At the HSE06 level, K6SbPTe8 (space group Amm2) shows a calculated E_g of 1.05 eV. According to PBEsol, cubic perovskite strontium zirconium trioxide has a calculated E_g of 3.28 eV. According to PBE0@PBE, CdGeSb2Te5 (space group P3m1) (+2% biaxial strain in the (0001) plane) (remark: doubtful: the step to a band edge, which was taken from another method's bands, may not hold here) has a calculated E_g of 0.99 eV. At the PBE level, Pb₂HfTiO₆ (space group P4/mmm) (keeping the Pb₂HfZrO₆ lattice) shows a calculated E_g of 1.45 eV. In the lab, PtSb2 (Pa-3) shows a band gap of 0.11 eV (single crystal, thermal gap, from intrinsic region 120-300 K, resistivity vs temperature). At the HSE03 level, pyrite-type PtSb2 (space group Pa-3) shows a calculated E_g of 0.00 eV. Measurements on LaNbO4 (C2/c) find an optical gap of 4.35 eV (from a fit that allows for excitons, at an unstated temperature, by diffuse reflectance, on a powder). According to B3LYP, lanthanum orthoniobate (space group P-4m2) has a calculated E_g of 3.12 eV. At the PBEsol level, MnFePtNi (space group Pmmm) (ε_biax = +2% in the (100) plane, all other strains zero) (remark: not the ground state) shows a calculated E_g of 0.00 eV. Experiment gives MgZn3O4 (alloy, P63mc) a band gap of 3.83 eV (film, optical absorption). According to rSCAN, MgZn3O4 (space group P3m1) (+2% biaxial strain in the (0001) plane, other dimensions held) has a calculated E_g of 1.65 eV. According to PBEsol, WNbCuAl₅ (space group P4/mmm) has a calculated E_g of 0.00 eV. At the HSE06 level, KBaSnNbO₆ (space group F-43m) shows a calculated E_g of 4.72 eV. According to r²SCAN, Pb₂TiSnO₆ (space group R3m) (keeping the Pb₂ZrSnO₆ lattice) has a calculated E_g of 2.61 eV. At the LDA (VWN) level, ScAuO2 (space group R-3m) (at 10 GPa) shows a calculated E_g of 1.54 eV. At the RPBE level, a two-dimensional crystal of NbW₃Se₈ shows a calculated E_g of 0.00 eV. At the HSE06@PBE level, InGaSe2 (space group P-6m2) shows a calculated E_g of 1.06 eV. According to PBE0, Sn₂Ge₅Si (space group P3m1) (-0.8% equibiaxial strain in (0001)) (remark: doubtful: the step to a band edge, which was taken from another method's bands, may not hold here) has a calculated E_g of 0.00 eV. According to vdW-DF-cx, tungsten mononitride (space group F-43m) has a calculated E_g of 0.00 eV. According to HSE06, HfZrSSe3 (space group P3m1) (+0.75% biaxial strain in the (0001) plane) has a calculated E_g of 1.04 eV. According to PBE+D3(BJ), Zr2WMoS8 (space group P3m1) (+1.5% uniaxial strain along [1-100]) has a calculated E_g of 0.00 eV. According to optB88-vdW, SiAl5 (space group C2/m) (on the lattice of GaAl5) has a calculated E_g of 0.00 eV. According to GLLB-SC, Ge3Si3N8 (space group R3) has a calculated E_g of 4.84 eV. At the HSE06@PBE level, Sr₂HfSnO₆ (space group P4/mmm) (5 GPa) shows a calculated E_g of 4.85 eV. According to HSE06, SnSi₅ (space group P3m1) (+2.4% equibiaxial strain in (0001)) has a calculated E_g of 0.81 eV. At the HSE06@PBE level, PtPdSe₄ (space group P2₁/c) (-1% equibiaxial strain in (010)) shows a calculated E_g of 0.69 eV. At the PBE0@PBE level, a two-dimensional crystal of stannous iodide shows a calculated E_g of 3.40 eV. According to HSE06, hexagonal antiperovskite SbBa₃N has a calculated E_g of 1.52 eV. At the PBE level, GaAlAsSb (space group R3m) (+2% biaxial strain in the (0001) plane) shows a calculated E_g of 0.21 eV. According to HSE06@PBE, Al₂TaNbO₈ (space group Cm) (-2.4% equibiaxial strain in (010)) has a calculated E_g of 5.65 eV. Measurements on BN (P63/mmc) find a band gap of 6.4 eV (hexagonal, approximate). According to HSE06, h-BN (space group P63/mmc) has a calculated E_g of 4.77 eV. At the PBEsol level, Mg₃ZnO₄ (space group R-3m) shows a calculated E_g of 3.26 eV. At the r²SCAN level, ZrHfH₄ (space group C2/m) shows a calculated E_g of 0.00 eV. As measured, Rb2SnCl6 (Fm-3m) has an optical gap of 4.42 eV (powder, diffuse reflectance). At the BLYP level, vacancy-ordered double perovskite rubidium hexachlorostannate(IV) shows a calculated E_g of 1.92 eV. According to HSE06+SOC, TiGe (space group F-43m) has a calculated E_g of 0.62 eV.